DFT results

When rock-salt HfN in Fm3̄m is calculated with r²SCAN+D3, the a-axis length is 4.512 Å. Measurements on it find a = 4.5 Å (NaCl type).
When ThOS in P4/nmm is calculated with revTPSS, the a-axis length is 3.968 Å and the length of lattice vector c is 6.756 Å. In the lab, it shows a = 3.963, c = 6.746 Å (PbFCl type).
When Cd₁₂Ge₁₇B₈O₅₈ in P4̄ is calculated with DFT-r2SCAN, the a-axis length is 14.967 Å and the length of lattice vector c is 4.707 Å. As measured, it has a = 14.928, c = 4.697 Å (293 K, diffraction).
We ran revPBE+D3 on α-Na₂B₄O₇ and found that its a-axis length is 6.571 Å, its cell parameter along the b axis is 8.585 Å, its length of lattice vector c is 10.545 Å, its α is 93.37 degrees, its angle between the a and c axes is 94.93 degrees and its lattice angle γ is 90.69 degrees.
We ran DFT-r2SCAN on lanthanum germanide (La₅Ge₃) in P6₃/mcm and found that its a-axis length is 9.028 Å and its length of lattice vector c is 6.955 Å. Experimentally, it has a = 8.96, c = 6.8 Å (hexagonal).
When thallium mercury chloride (TlHgCl₃) in Pnma is calculated with revPBE+D3 (remark: D3 may have made this false), the a-axis length is 9.373 Å, the cell parameter along the b axis is 4.425 Å and the length of lattice vector c is 14.874 Å. Experimentally, it has a = 9.16, b = 4.355, c = 14.04 Å (powder X-ray diffraction, on the paper's own axes).
When W in Im3̄m is calculated with r²SCAN+D3, the a-axis length is 3.158 Å. Measurements on it find a = 3.165 Å (bcc, 298 K).
We ran r²SCAN+D4 on millerite (NiS) and found that its a-axis length is 9.467 Å and its length of lattice vector c is 3.119 Å. In the lab, NiS (R3m) shows a = 9.616, c = 3.152 Å (millerite, 298 K, X-ray diffraction).